DFT results

compound & symmetry & theory & remark & net magnetization [μB per atom] & experiment \\
\hline
EuRhSn2 & Cmcm & DFT (r2SCAN) & - & 1.74 & - \\
Li$_{6}$BN$_{3}$ & Pmmm & DFT (r2SCAN) & - & 0.00 & - \\
InSbTe$_{3}$ & R3m & HSE06+D3 & - & 0.00 & - \\
Fe-Rh-Cd compound FeRh$_{2}$Cd & Fm$\bar{3}$m & DFT (r2SCAN) & - & 1.14 & - \\
rock-salt cesium hydride & - & DFT-PBE & - & 0.00 & - \\
sodium plutonium oxide (Na$_{4}$PuO$_{5}$) & I4/m & DFT (r2SCAN) & - & 0.20 & - \\
cobalt manganese tantalum oxide (CoMn$_{2}$TaO$_{6}$) & P1 & DFT (r2SCAN) & - & 0.20 & - \\
Zn2Fe(CN)6 & P-31m & DFT (r2SCAN) & - & 0.00 & - \\
RbEuP$_{2}$O$_{7}$ & R3m & DFT (r2SCAN) & the magnetic order is undecided & 0.55 & - \\
monoclinic manganese tungsten bromide Mn2WBr7 & P2 & r2SCAN+U+rVV10 & - & 0.00 & - \\
K$_{3}$Mg$_{4}$Se$_{4}$Br$_{3}$ & Amm2 & r2SCANh & - & 0.00 & - \\
ordered Ba$_{0.5}$Ca$_{0.5}$Zn & Pmc2$_{1}$ & DFT (r2SCAN) & - & 0.00 & - \\
Hg2O & P-1 & r2SCAN+rVV10 & - & 0.00 & - \\
barium platinum zinc silicide (BaPt$_{3}$Zn$_{3}$Si$_{2}$) & Cmcm & DFT-PBEsol & - & 0.00 & - \\
strontium manganese phosphide (SrMnP$_{2}$) & P2$_{1}$/m & DFT (r2SCAN) & - & 0.00 & - \\
spinel cadmium chromium sulfide & Fd$\bar{3}$m & r2SCAN+rVV10 & - & 0.86 & saturation moment per atom 0.8286 μB (single crystal, 4.5 K, SQUID magnetometry at 1 T) \\